First-principles data

Compound; Symmetry; Case; expt.; Method; Remark; Result
BeCd3Te3Se; R3m; -; -; MACE-MPA-0+D3(BJ) (machine-learned potential); -; B_0 48 GPa
C54 TiSi2; Fddd; +1.6% biaxial strain in the (100) plane, other dimensions held; unstrained TiSi2 (face-centred orthorhombic, Fddd): band gap 0 eV (a metal, no gap); HSEsol; -; computed band-gap energy 0.00 eV
LaLuScAg3; I4/mmm; -; -; r2SCAN; -; N(E) within ~0.4 eV of E_F 0.828 states/eV per atom
Ag2GaAlO4; Pnnm; -; -; r2SCAN; -; enthalpy of formation -1.80 eV atom⁻¹
BaMg2Sb2; I4/mmm; -; BaMg2Sb2 (P-3m1): volume 31.92 Å³/atom (diffraction); MACE-MPA-0 (machine-learned potential); -; cell volume per atom 31.5 Å^3/atom
B3 N2 P1; Imm2, no. 44; (100)-plane biaxial strain: -1.5%; -; PBEsol; -; "energy difference ΔE with respect to the unstrained lattice 8.326 meV atom⁻¹; average in-plane normal stress (+ tensile, − compressive) -11.77 GPa"
As2 Ga4 P1 Sb1; Pmm2, no. 25; -; -; LDA; without LO-TO splitting; maximum zone-center phonon frequency (no LO-TO splitting) 357 1/cm
Br2 Cd3 Cl1 Sb1; Pm, no. 6; -; -; r2SCAN; -; enthalpy of formation -0.79 eV atom⁻¹